First-principles data

caesium lead chloride (CsPbCl3) in Pnma, orthorhombic by PBEsol => density ρ 4.587 g/cc, average nearest-neighbor distance ⟨d_NN⟩ 2.938 angstrom, a-axis length 9.185 angstrom, lattice parameter b 4.399 angstrom, lattice parameter c 16.00 angstrom, ⟨d_NN⟩ for Cl 2.836 angstrom; vs experimental value: density 4.24 g/cm³ (orthorhombic, 298 K), a = 7.914 Å (powder XRD, on the paper's own axes)